At the LDA level, InGaSeTe (R3m) (-1.5% biaxial strain in the (0001) plane) shows a calculated E_gap of 0.59 eV.

At the GGA-PBEsol level, hexagonal PtTe (P63/mmc, hexagonal) shows a volume per atom of 21.4 Å³/atom. Measurements on PtTe (P63/mmc) find a volume of 19.93 Å³/atom (diffraction).

According to GGA-PBE, SnAsF (F-43m) has a volume per atom of 20.1 Å³/atom.

At the r²SCAN level, hexagonal ReB2 (P63/mmc, hexagonal) shows an average DOS within approximately ±0.2 eV of the Fermi level of 0.193 states/eV per atom and a melting temperature Tm of 2604 K. Measurements on it find a melting point of 2673 K (thermal analysis).

At the PET-OMAD-S+D3(BJ) (machine-learned potential) level, Al3PAsSb (P3m1) (remark: without LO-TO splitting) shows a highest-frequency Γ mode without LO–TO splitting of 431 cm⁻¹.

According to PBE+D3(BJ), monoclinic Sn5S3Se7 (Cm, monoclinic) (+2.4% biaxial strain in the (010) plane, other dimensions held) has a strain energy Es of 6.801 meV atom⁻¹ and an average of the two in-plane principal stresses (tension taken as positive) of 1.759 GPa.

At the rigid-ion Morse (force field) level, orthorhombic GeSiO4 (Cmmm, orthorhombic) (+2% uniaxial strain along [100], other dimensions held) shows a strain energy Es of 4.815 meV atom⁻¹ and a uniaxial stress (tension positive) of 8.378 GPa.

According to r²SCAN, TaWMo2P4 (Pmm2) (+1.6% biaxial strain in the (001) plane) has a distance from Mo to its farthest first-shell neighbor of 2.495 angstrom and a strain perpendicular to the (001) plane of -1.226 %.